At the a learned potential, on a structure that the potential relaxed and DFT didn't level, CdSn8S21 [No. 8] shows a volume by a learned potential, on a structure that it relaxed and DFT didn't of 27.15 Å³ per atom, a formation energy by a learned potential, on a structure that it relaxed and DFT didn't of -0.385 eV per atom and an energy above rivals by a learned potential, on a structure that it relaxed and DFT didn't of 84 meV per atom.
At the a learned potential, on a structure that the potential relaxed and DFT didn't level, Ag5S3 [No. 87] shows a volume by a learned potential, on a structure that it relaxed and DFT didn't of 19.72 Å³ per atom, a formation energy by a learned potential, on a structure that it relaxed and DFT didn't of -0.016 eV per atom and an energy above rivals by a learned potential, on a structure that it relaxed and DFT didn't of 53 meV per atom.
According to a learned potential, on a structure that the potential relaxed and DFT didn't, ZrFeAl4 [No. 123] has a volume by a learned potential, on a structure that it relaxed and DFT didn't of 15.29 Å³ per atom, a formation energy by a learned potential, on a structure that it relaxed and DFT didn't of -0.412 eV per atom and an energy above rivals by a learned potential, on a structure that it relaxed and DFT didn't of 38 meV per atom.
According to a learned potential, on a structure that the potential relaxed and DFT didn't, Co2Pd11In3S2 [No. 139] has a volume by a learned potential, on a structure that it relaxed and DFT didn't of 14.87 Å³ per atom, a formation energy by a learned potential, on a structure that it relaxed and DFT didn't of -0.432 eV per atom and an energy above rivals by a learned potential, on a structure that it relaxed and DFT didn't of 56 meV per atom.
At the a learned potential, on a structure that the potential relaxed and DFT didn't level, W2IrC [No. 166] shows a volume by a learned potential, on a structure that it relaxed and DFT didn't of 12.93 Å³ per atom, a formation energy by a learned potential, on a structure that it relaxed and DFT didn't of 0.067 eV per atom and an energy above rivals by a learned potential, on a structure that it relaxed and DFT didn't of 319 meV per atom.
According to a learned potential, on a structure that the potential relaxed and DFT didn't, MgPtZn [No. 194] has a volume by a learned potential, on a structure that it relaxed and DFT didn't of 15.53 Å³ per atom, a formation energy by a learned potential, on a structure that it relaxed and DFT didn't of -0.564 eV per atom and an energy above rivals by a learned potential, on a structure that it relaxed and DFT didn't of 62 meV per atom.
At the a learned potential, on a structure that the potential relaxed and DFT didn't level, RhZrSbSe5 [No. 12] shows a volume by a learned potential, on a structure that it relaxed and DFT didn't of 23.03 Å³ per atom, a formation energy by a learned potential, on a structure that it relaxed and DFT didn't of -0.794 eV per atom and an energy above rivals by a learned potential, on a structure that it relaxed and DFT didn't of 100 meV per atom.
At the a learned potential, on a structure that the potential relaxed and DFT didn't level, BiNbO4 [No. 152] shows a volume by a learned potential, on a structure that it relaxed and DFT didn't of 20.02 Å³ per atom, a formation energy by a learned potential, on a structure that it relaxed and DFT didn't of -1.999 eV per atom and an energy above rivals by a learned potential, on a structure that it relaxed and DFT didn't of 241 meV per atom. In the lab, BiNbO4 (P-1) shows a volume of 13.55 Å³/atom (diffraction).
According to a learned potential, on a structure that the potential relaxed and DFT didn't, Al2Sn3N4 [No. 6] has a volume by a learned potential, on a structure that it relaxed and DFT didn't of 18.30 Å³ per atom, a formation energy by a learned potential, on a structure that it relaxed and DFT didn't of -0.336 eV per atom and an energy above rivals by a learned potential, on a structure that it relaxed and DFT didn't of 397 meV per atom.
At the a learned potential, on a structure that the potential relaxed and DFT didn't level, CaRhGe2 [No. 63] shows a volume by a learned potential, on a structure that it relaxed and DFT didn't of 18.24 Å³ per atom, a formation energy by a learned potential, on a structure that it relaxed and DFT didn't of -0.633 eV per atom and an energy above rivals by a learned potential, on a structure that it relaxed and DFT didn't of 67 meV per atom.
According to a learned potential, on a structure that the potential relaxed and DFT didn't, Co2Te3 [P3m1] has a volume by a learned potential, on a structure that it relaxed and DFT didn't of 22.67 Å³ per atom, a formation energy by a learned potential, on a structure that it relaxed and DFT didn't of -0.085 eV per atom and an energy above rivals by a learned potential, on a structure that it relaxed and DFT didn't of 157 meV per atom.
According to a learned potential, on a structure that the potential relaxed and DFT didn't, InBi [No. 223] has a volume by a learned potential, on a structure that it relaxed and DFT didn't of 46.42 Å³ per atom, a formation energy by a learned potential, on a structure that it relaxed and DFT didn't of 0.190 eV per atom and an energy above rivals by a learned potential, on a structure that it relaxed and DFT didn't of 204 meV per atom. In the lab, InBi (P4/nmm) shows a volume of 29.88 Å³/atom (diffraction).
According to a learned potential, on a structure that the potential relaxed and DFT didn't, NaLiHgGe [No. 62] has a volume by a learned potential, on a structure that it relaxed and DFT didn't of 20.48 Å³ per atom, a formation energy by a learned potential, on a structure that it relaxed and DFT didn't of -0.250 eV per atom and an energy above rivals by a learned potential, on a structure that it relaxed and DFT didn't of 38 meV per atom.
At the a learned potential, on a structure that the potential relaxed and DFT didn't level, K3MoCr2H12 [P21/m] shows a volume by a learned potential, on a structure that it relaxed and DFT didn't of 11.44 Å³ per atom, a formation energy by a learned potential, on a structure that it relaxed and DFT didn't of -0.048 eV per atom and an energy above rivals by a learned potential, on a structure that it relaxed and DFT didn't of 78 meV per atom.
At the a learned potential, on a structure that the potential relaxed and DFT didn't level, Ta2Ir5Si [No. 63] shows a volume by a learned potential, on a structure that it relaxed and DFT didn't of 14.77 Å³ per atom, a formation energy by a learned potential, on a structure that it relaxed and DFT didn't of -0.420 eV per atom and an energy above rivals by a learned potential, on a structure that it relaxed and DFT didn't of 313 meV per atom.
At the a learned potential, on a structure that the potential relaxed and DFT didn't level, Mn5SiB4 [Pnma] shows a volume by a learned potential, on a structure that it relaxed and DFT didn't of 9.13 Å³ per atom, a formation energy by a learned potential, on a structure that it relaxed and DFT didn't of -0.304 eV per atom and an energy above rivals by a learned potential, on a structure that it relaxed and DFT didn't of 113 meV per atom.
At the a learned potential, on a structure that the potential relaxed and DFT didn't level, SmScRu2Si2 [P-62m] shows a volume by a learned potential, on a structure that it relaxed and DFT didn't of 16.66 Å³ per atom, a formation energy by a learned potential, on a structure that it relaxed and DFT didn't of -0.771 eV per atom and an energy above rivals by a learned potential, on a structure that it relaxed and DFT didn't of 98 meV per atom.
According to a learned potential, on a structure that the potential relaxed and DFT didn't, VCoB4 [No. 166] has a volume by a learned potential, on a structure that it relaxed and DFT didn't of 7.64 Å³ per atom, a formation energy by a learned potential, on a structure that it relaxed and DFT didn't of -0.400 eV per atom and an energy above rivals by a learned potential, on a structure that it relaxed and DFT didn't of 89 meV per atom.
At the a learned potential, on a structure that the potential relaxed and DFT didn't level, BiSe2 [C2/m] shows a volume by a learned potential, on a structure that it relaxed and DFT didn't of 29.30 Å³ per atom, a formation energy by a learned potential, on a structure that it relaxed and DFT didn't of -0.166 eV per atom and an energy above rivals by a learned potential, on a structure that it relaxed and DFT didn't of 99 meV per atom.
At the a learned potential, on a structure that the potential relaxed and DFT didn't level, Li4SbBr [No. 141] shows a volume by a learned potential, on a structure that it relaxed and DFT didn't of 22.06 Å³ per atom, a formation energy by a learned potential, on a structure that it relaxed and DFT didn't of -0.992 eV per atom and an energy above rivals by a learned potential, on a structure that it relaxed and DFT didn't of 98 meV per atom.
According to a learned potential, on a structure that the potential relaxed and DFT didn't, BeB4C2N2 [Pnma] has a volume by a learned potential, on a structure that it relaxed and DFT didn't of 7.98 Å³ per atom, a formation energy by a learned potential, on a structure that it relaxed and DFT didn't of -0.595 eV per atom and an energy above rivals by a learned potential, on a structure that it relaxed and DFT didn't of 94 meV per atom.
According to a learned potential, on a structure that the potential relaxed and DFT didn't, MgBe8C3N2 [No. 164] has a volume by a learned potential, on a structure that it relaxed and DFT didn't of 7.00 Å³ per atom, a formation energy by a learned potential, on a structure that it relaxed and DFT didn't of -0.648 eV per atom and an energy above rivals by a learned potential, on a structure that it relaxed and DFT didn't of 12 meV per atom.
According to a learned potential, on a structure that the potential relaxed and DFT didn't, LiCr2NbVO8 [No. 9] has a volume by a learned potential, on a structure that it relaxed and DFT didn't of 11.12 Å³ per atom, a formation energy by a learned potential, on a structure that it relaxed and DFT didn't of -2.430 eV per atom and an energy above rivals by a learned potential, on a structure that it relaxed and DFT didn't of 114 meV per atom.
According to a learned potential, on a structure that the potential relaxed and DFT didn't, La2CoSb3 [No. 2] has a volume by a learned potential, on a structure that it relaxed and DFT didn't of 27.48 Å³ per atom, a formation energy by a learned potential, on a structure that it relaxed and DFT didn't of -0.931 eV per atom and an energy above rivals by a learned potential, on a structure that it relaxed and DFT didn't of 95 meV per atom.